Computed values

SevenNet-0 (machine-learned potential) run on Cs3La3S3Te2Se (Cm) finished: volume per atom = 37.4 Å^3/atom
r2SCAN run on MgMoPt6 (P4/mmm) finished: volume per atom = 15.2 Å^3/atom
r2SCAN run on IrO2 (iridium(IV) oxide) (P4_2/mnm), +1% uniaxial strain along [100] finished: volume per atom = 10.6 Å^3/atom; vs experimental value: unstrained IrO2 (P42/mnm): volume = 10.68 Å³/atom (diffraction)
PET-OMAD-S (machine-learned potential) run on ordered MgSn0.5Ge0.5Se3 (R3) finished: volume per atom = 23.2 Å^3/atom
r2SCAN run on Sc3Sb2Se (Immm) finished: volume per atom = 23.8 Å^3/atom
MACE-MPA-0 (machine-learned potential) run on MoNi5 (Cmmm) finished: volume per atom = 11.6 Å^3/atom
PBEsol run on Hg3Cu (I4/mmm) finished: volume per atom = 19.1 Å^3/atom
r2SCAN run on wurtzite CdO (P63mc) finished: volume per atom = 16.5 Å^3/atom; vs experimental value: CdO (Fm-3m): volume = 12.94 Å³/atom (diffraction)
PBEsol run on NaIn2BiI6 (R3) finished: volume per atom = 42.0 Å^3/atom
optB88-vdW run on CoPt2NiSi2 (R3m), +1.5% biaxial strain in the (0001) plane finished: volume per atom = 14.2 Å^3/atom
rev-vdW-DF2 run on Ir3Al5 (P2/m) finished: volume per atom = 16.0 Å^3/atom
GAM run on B3 beryllium monosulfide finished: volume per atom = 14.9 Å^3/atom
HSE06 run on L21 Zr2TiAl (remark: doubtful) finished: volume per atom = 20.0 Å^3/atom
HISS run on NbRh (P2/m) finished: volume per atom = 15.4 Å^3/atom; vs experimental value: NbRh (P4/mmm): volume = 15.38 Å³/atom (diffraction)
SevenNet-l3i5 (machine-learned potential) run on TiNiAl4 (Amm2) finished: volume per atom = 14.8 Å^3/atom
r2SCAN run on hexagonal close-packed iridium finished: volume per atom = 14.4 Å^3/atom; vs experimental value: Ir (Fm-3m): volume = 14.15 Å³/atom (diffraction)